Simulation summary

monoclinic FeCoB2 (space group P2_1/m), +0.8% (001) biaxial strain by DFT-PBE -> unit cell dimension a 3.992 angstrom, lattice parameter b 3.033 angstrom, c lattice constant 5.225 angstrom, ρ 7.162 g/cm³, mean NN distance 1.963 angstrom, shortest bond length from B to its first coordination sphere 1.820 angstrom
tetragonal Mn2AuZn (space group P4/mmm) by DFT-PBEsol -> unit cell dimension a 3.188 angstrom, c lattice constant 5.675 angstrom, ρ 10.72 g/cm³, mean NN distance 2.653 angstrom, shortest bond length from Zn to its first coordination sphere 2.642 angstrom, longest Zn bond length in the first coordination shell 3.188 angstrom
trigonal AlInGa2O6 (space group P-3m1) by DFT-PBE -> unit cell dimension a 3.244 angstrom, c lattice constant 12.10 angstrom, ρ 5.681 g/cm³, mean NN distance 1.982 angstrom, shortest bond length from Ga to its first coordination sphere 1.873 angstrom, longest Ga bond length in the first coordination shell 2.020 angstrom
hexagonal KVSiO4 (space group P6_3) by PBE+U -> unit cell dimension a 5.381 angstrom, c lattice constant 9.261 angstrom
monoclinic PtPdGe2 (space group P2_1/m), under uniaxial strain of +3% in the [010] direction by DFT-PBEsol -> unit cell dimension a 5.661 angstrom, lattice parameter b 3.754 angstrom, c lattice constant 6.066 angstrom, ρ 11.51 g/cm³, mean NN distance 2.484 angstrom, shortest bond length from Pd to its first coordination sphere 2.478 angstrom
BaSb2O6 (space group P-31m), -3.6% biaxial strain in the (11-20) plane by DFT-PBEsol -> unit cell dimension a 5.232 angstrom, c lattice constant 5.543 angstrom, ρ 5.841 g/cm³, mean NN distance 2.063 angstrom, shortest bond length from Ba to its first coordination sphere 2.623 angstrom, longest Ba bond length in the first coordination shell 2.634 angstrom; vs experiment: unstrained BaSb2O6 (PbSb2O6 type, P-31m): a = 5.3, c = 5.75 Å
monoclinic AuGaBr4 (space group C2/m), under 3 GPa pressure by PBE+D3(BJ) -> unit cell dimension a 12.35 angstrom, lattice parameter b 3.704 angstrom, c lattice constant 7.008 angstrom, ρ 6.519 g/cm³, Br-site bond distance averaged over the first neighbor shell 2.549 angstrom
Cs2TlGaCl3F3 (space group R3m) by DFT-PBE -> unit cell dimension a 7.182 angstrom, c lattice constant 17.82 angstrom, ρ 4.400 g/cm³, mean NN distance 2.611 angstrom
trigonal ScGe2SbTe5 (space group P3m1), under 6 GPa pressure by rev-vdW-DF2 -> unit cell dimension a 4.063 angstrom, c lattice constant 16.50 angstrom, ρ 6.689 g/cm³, mean NN distance 2.857 angstrom, shortest bond length from Te to its first coordination sphere 2.822 angstrom, longest Te bond length in the first coordination shell 3.159 angstrom
InGaZnO4 (space group R3m), -2% biaxial strain in the (0001) plane by DFT-PBE -> unit cell dimension a 3.293 angstrom, c lattice constant 26.64 angstrom, ρ 6.250 g/cm³, mean NN distance 2.001 angstrom, shortest bond length from In to its first coordination sphere 2.202 angstrom, longest In bond length in the first coordination shell 2.203 angstrom; vs experiment: InGaZnO4 (amorphous): density 5.9 g/cm³ (film, X-ray reflectivity)
Hf2VS4Se2, sheet by DFT-PBE -> unit cell dimension a 3.575 angstrom, lattice parameter b 18.49 angstrom, mean NN distance 2.492 angstrom, thickness between the outermost atoms 3.111 angstrom
rhombohedral sodium lutetium sulfide (NaLuS2) (space group R-3m), under uniaxial strain of +1.5% in the [1-100] direction by DFT-r2SCAN -> unit cell dimension a 3.929 angstrom, c lattice constant 19.70 angstrom, ρ 5.000 g/cm³, mean NN distance 2.742 angstrom, shortest bond length from Na to its first coordination sphere 2.885 angstrom, longest Na bond length in the first coordination shell 2.906 angstrom; vs experiment: unstrained NaLuS2 (R-3m): a = 3.887, c = 19.706 Å (diffraction)
CaAgGaSb2 (space group P3m1), +2% biaxial strain in the (0001) plane by DFT-PBEsol -> unit cell dimension a 4.611 angstrom, c lattice constant 7.225 angstrom, ρ 5.756 g/cm³, mean NN distance 2.806 angstrom, shortest bond length from Ca to its first coordination sphere 3.134 angstrom, longest Ca bond length in the first coordination shell 3.940 angstrom
Cu2InGaO4 (space group C2/m), -1% uniaxial strain along [001] by DFT-r2SCAN -> unit cell dimension a 11.63 angstrom, lattice parameter b 3.138 angstrom, c lattice constant 5.410 angstrom, ρ 6.386 g/cm³, mean NN distance 1.895 angstrom, shortest bond length from Ga to its first coordination sphere 1.970 angstrom
rhombohedral SnSi6C4Ge3 (space group R3m) by DFT-PBE -> unit cell dimension a 3.177 angstrom, c lattice constant 71.32 angstrom, ρ 4.420 g/cm³, mean NN distance 2.099 angstrom
monoclinic Mn2SO4F2 (space group C2/c) by PBE+U -> unit cell dimension a 12.18 angstrom, lattice parameter b 4.466 angstrom, c lattice constant 8.075 angstrom, conventional-cell β 114.4 deg